Simulation summary

r2SCAN+rVV10 gives Tl3CrPu2Se6 (C2/m, no. 12) a V/N of 28 A^3/atom.

DFT-r2SCAN predicts that Y5ScRu6 (Immm, no. 71) has a V/N of 19 A^3/atom.

DFT-r2SCAN gives HfNb2C3 (Immm) a V/N of 12 A^3/atom.

DFT-r2SCAN gives hafnium(IV) nitride (Hf3N4) (Pnma, no. 62) a V/N of 12 A^3/atom. In experiments on Hf3N4 (I-43d), the volume is 10.75 Å³/atom (diffraction).

r2SCAN+rVV10 predicts that C9H5ClCrO3 (P212121, no. 19) has a V/N of 12 A^3/atom.

DFT-r2SCAN gives C15 CaAl2 a V/N of 21 A^3/atom. When it is measured, the volume is 21.49 Å³/atom (diffraction).

DFT-r2SCAN predicts that TaCoAl (P-62m) has a V/N of 14 A^3/atom.

DFT-r2SCAN predicts that ScNbPd14 (P4/mmm, no. 123) has a V/N of 15 A^3/atom.

DFT-r2SCAN gives BaNiRh2 (R3m, no. 160) a V/N of 22 A^3/atom.

r2SCAN+rVV10 gives Sr4HfP4 (P-43n) a V/N of 29 A^3/atom.

DFT-r2SCAN gives RbV5S8 (Cm, no. 8) a V/N of 19 A^3/atom.

DFT-r2SCAN gives FrNa4Hg3F12 (Im-3) a V/N of 15 A^3/atom.

DFT-r2SCAN predicts that RbCu3S2 (C2/m, no. 12) has a V/N of 19 A^3/atom.

DFT-r2SCAN predicts that Zr4NiBi2 (I4/mcm, no. 140) has a V/N of 23 A^3/atom.

DFT-r2SCAN gives Ca2IrPtSn4 (Amm2, no. 38) a V/N of 23 A^3/atom.

r2SCAN+U gives Cu3Mn3O8 (R-3m, no. 166) a V/N of 10 A^3/atom.